{"formula": "HfZrMoTiO₈", "sg": "P222, #16", "case": "ε_[010] = +0.8%, uniaxial", "xc": "sX-LDA", "net magnetic moment μ [μ_B/atom]": 0.17}
{"formula": "PrRhNiPbSb", "sg": "P4/nmm, #129", "xc": "PBEsol+SOC", "net magnetic moment μ [μ_B/atom]": 0.45}
{"formula": "Y₂MnZn₄Ga₃", "sg": "P4̄m2, #115", "xc": "PBEsol+SOC", "net magnetic moment μ [μ_B/atom]": 0.37}
{"formula": "Y₂MnS₄", "sg": "Fd3̄m, #227", "case": "ε_[001] = +2%, uniaxial", "xc": "DFT (PBEsol)", "net magnetic moment μ [μ_B/atom]": 0.71}
{"formula": "CaFeTeO6", "sg": "P312", "case": "spins parallel", "xc": "PBEsol+SOC", "net magnetic moment μ [μ_B/atom]": 0.22}
{"formula": "CrRh₂Pb", "sg": "I4/mmm, #139", "case": "(001) in-plane biaxial strain of +2%", "xc": "DFT (PBEsol)", "net magnetic moment μ [μ_B/atom]": 0.00}
{"formula": "TiBrI₂", "sg": "Ama2, #40", "case": "+3% [010] uniaxial strain, lateral dimensions fixed", "xc": "M06-SX", "net magnetic moment μ [μ_B/atom]": 0.25}
{"formula": "Co₂P₂O₇", "sg": "P2₁/c, #14", "xc": "HSE06 hybrid DFT", "net magnetic moment μ [μ_B/atom]": 0.55}
{"formula": "Sr₂VGeO₆", "sg": "Fm3̄m, #225", "case": "applied [001]–[110] shear of +1.5%", "xc": "DFT (PBEsol)", "net magnetic moment μ [μ_B/atom]": 0.10}
{"formula": "Mo2Ag3Co3", "sg": "Amm2", "case": "-3% uniaxial strain along [010]", "xc": "r2SCAN meta-GGA", "net magnetic moment μ [μ_B/atom]": 0.58}
{"formula": "HfZrV₂N₄", "sg": "P3m1, #156", "xc": "mBEEF", "net magnetic moment μ [μ_B/atom]": 0.20}
{"formula": "CrAuTe4", "sg": "P2/m", "xc": "HSE06 hybrid DFT", "net magnetic moment μ [μ_B/atom]": 0.00}
{"formula": "Fe2Co3Ga", "sg": "C2/m", "xc": "PBEsol+SOC", "net magnetic moment μ [μ_B/atom]": 1.57}
{"formula": "FePd6Sb", "sg": "P4/mmm", "xc": "DFT (PBEsol)", "net magnetic moment μ [μ_B/atom]": 0.57}
{"formula": "MnNi7", "sg": "Fm-3m", "xc": "r2SCAN meta-GGA", "net magnetic moment μ [μ_B/atom]": 1.06}
{"formula": "cubic BaFeO₃", "case": "ε_[111] = +1.2%, uniaxial", "experiment": "unstrained BaFeO3 (cubic perovskite, Pm-3m): saturation moment per atom = 0.7 μB (powder, in a saturating field, magnetisation)", "xc": "SCAN", "net magnetic moment μ [μ_B/atom]": 0.80}